DFT results

DFT (LDA) gives Sn3Y (space group Fm-3m, No. 225) (at 2 GPa) a DOS near EF (about ±0.2 eV) of 0.709 states/eV per atom.
DFT-PBEsol predicts that YGaO3 (space group P63/mmc) (remark: without LO-TO splitting) has an ω_max(Γ) of 730 cm^-1.
DFT-r2SCAN gives Ta2LuYO8 (space group C2, No. 5) (-1.2% biaxial strain in the (001) plane) a calculated minimum direct band gap of 4.629 eV.
revPBE+D3 predicts that InS (space group I4/mcm, No. 140) has a calculated minimum direct band gap of 0.389 eV. As measured, InS (orthorhombic, Pnnm) has a smallest direct gap of 2.58 eV (single crystal, 10 K, optical absorption).
r2SCAN+D3(BJ) gives NbTaC2 (space group R-3m, No. 166) a volume of 11 Å³ per atom.
MACE-MPA-0 (machine-learned potential) predicts that Co3Ru (space group Pm-3m, No. 221) has a formation energy per atom of 0.2 eV atom⁻¹.
DFT-PBEsol predicts that InAlNAs (space group P3m1) has a volume of 19 Å³ per atom.
rSCAN predicts that SnVSe4 (space group P-3m1, No. 164) (spins ferromagnetic) has a DOS near EF (about ±0.4 eV) of 0.471 states/eV per atom, a spin polarization P close to the Fermi level of 70.84 % and a maximum spin magnetic moment on a single atom of 1.541 Bohr magnetons.
DFT-r2SCAN gives Ni2TeO (space group P4/mmm) (remark: not the ground state) a net magnetic moment μ of 0.4 μB/atom.
rev-vdW-DF2 gives AlBN2 (space group P-62m, No. 189) (at 4 GPa) a volumetric change of -8.458 %.
DFT-PBE gives rutile GeO2 (space group P4_2/mnm, No. 136) a volumetric mass density of 5.938 g/cm^3, a nearest-neighbor distance averaged over all atoms of 1.901 Å, an a-axis lattice constant of 4.486 Å, a c-axis lattice parameter of 2.908 Å and a shortest Ge nearest-neighbor distance of 1.901 Å. As measured, it has a density of 6.286 g/cm³ (rutile, 293 K, X-ray) and a = 4.396 Å (298 K, X-ray powder diffraction).
rev-vdW-DF2 gives Bi2Sr2Se5 (space group P-3m1, No. 164) a hole conductivity effective mass (directional harmonic mean) of 0.439 m_e, an isotropic shear modulus μ (Hill approximation) of 24.03 GPa, a Young's modulus (Voigt–Reuss–Hill average) of 59.81 GPa, an elastic constant C11 of 79.86 GPa and an elastic constant C12 of 22.02 GPa.
rev-vdW-DF2 gives a two-dimensional structure of Sn2Ge2SSe3 (-0.5% biaxial strain in its plane) an E_strain of 0.431 meV/atom and a mean normal membrane stress (tension positive) of -0.496 N/m.
DFT-PBEsol predicts that CuAu-ordered AlInAs2 (space group P-4m2) (-0.8% uniaxial strain along [110]) has a hole conductivity effective mass (directional harmonic mean) of 0.107 m_e, an E_strain of 0.288 meV/atom and a uniaxial stress (tension positive) of -0.458 GPa.
MACE-MPA-0 (machine-learned potential) predicts that MgZnO2 (space group P4/mmm) has a ΔE vs. C2/m order of -3.196 meV/atom.
LAK gives PtNiCu2 (space group C2/m) a DOS near EF (about ±0.2 eV) of 0.534 states/eV per atom and a Fermi-surface average of vF of 5.182 10⁵ m/s.